KV3Te3 (P-1)
functional: r²SCAN+rVV10
average volume per atom: 25.9 Å^3/atom

TiVB3 (Cmcm), (101) surface
functional: PBEsol
work function Φ: 4.46 eV

PtGeSe (Pca2₁), interstitial H (Hᵢ)
functional: the study of a defect (r²SCAN+rVV10, against HSE06's band edges)
defect formation energy E_f (EF at midgap, most favorable chemical potentials): 1.51 eV

Ta₃B₂ (P4/mbm), (210) slab
functional: r2SCAN
γ_surf: 3.57 J/m2

Ba₃₂Ti₇SiN₃₂ (P1)
functional: r²SCANh
average volume per atom: 21.0 Å^3/atom

LiCaCuSi (Pmmn), (021) slab
functional: r2SCAN
γ_surf: 0.79 J/m2

W6TeI10 (R32)
functional: r²SCAN+rVV10
formation energy per atom: -0.18 eV atom⁻¹

zinc indium sulfide (ZnIn₂S₄) (P2₁/m)
functional: r²SCAN+rVV10
total magnetic moment per atom: 0.00 μB/atom

Ca₂MgSc₂HfO₈ (P2₁/c)
functional: HSEsol
average volume per atom: 11.4 Å^3/atom

calcium silicon nitride (CaSiN₂) (I4̄2d), (110) slab
functional: r²SCAN+rVV10
remark: about 0.6 eV less on a face of like energy
ionization energy (IE) calculated with a semilocal XC functional: 4.82 eV
electron affinity Eea calculated with a semilocal XC functional: 0.32 eV

chalcopyrite AgAlSe2 (I-42d)
functional: r2SCAN
bulk modulus B0: 59 GPa

TiWC₂ (I4₁/amd)
functional: r2SCAN
mass density: 10.47 g cm⁻³
energy relative to competing phases: 111 meV atom⁻¹
E_coh per atom: 7.47 eV atom⁻¹
DOS at EF: 0.38 per eV per atom

(NH₄)₂ThW₆(S₂)₆(S₆)S₂Br₁₄ (R3̄)
functional: HSE06+D3
average volume per atom: 23.0 Å^3/atom

Hf₂AlN MAX phase (P6₃/mmc), (101̄0) slab
functional: r2SCAN
remark: on (10−10), with the saddle 0.60 eV below the gas
ΔE‡_diss from H₂O(g) (r²SCAN): 0.00 eV

Pd₅IrTe₄ (C2)
functional: r2SCAN
elastic shear modulus: 34 GPa
Young's modulus (Y): 92 GPa

CsCuZrS₃ (Cmcm)
functional: r2SCAN
theoretical Eg: 0.87 eV
measured: band gap 1.42 eV (diffuse reflectance)

TaMnGa2Al4 (P4/mmm)
functional: r2SCAN
average volume per atom: 14.9 Å^3/atom

Nd2O3 (P-3m1)
functional: r²SCAN0
remark: 4f levels left out
theoretical minimum direct band gap: 6.69 eV
measured: Nd2O3 (C-form, Ia-3): optical gap 4.0 eV (film, 298 K, UV absorption edge)

L21 Co₂HfSi, compare: mixture
functional: PBEsol against the same mixture relaxed again
formation energy with respect to competing phases (PBEsol): 163 meV atom⁻¹

Co₂HfGe (Fm3̄m)
functional: the RPA on formation and cohesion (on r²SCAN's orbitals)
remark: from ferromagnetic hcp Co
formation energy from exact exchange plus RPA correlation (EXX+RPA): -0.38 eV atom⁻¹

MgBe₂Ga₂N₄ (P3̄m1)
functional: r2SCAN
average volume per atom: 9.2 Å^3/atom

Hf₂TiN₃ (P3̄m1)
functional: r2SCAN
bulk modulus B0: 275 GPa

KNi₂TiO₃(AsO₄) (R3̄)
functional: r²SCAN+U+rVV10
total magnetic moment per atom: 0.00 μB/atom

CuZn2AlP8 (P21/c)
functional: r²SCAN+rVV10
bulk modulus B0: 84 GPa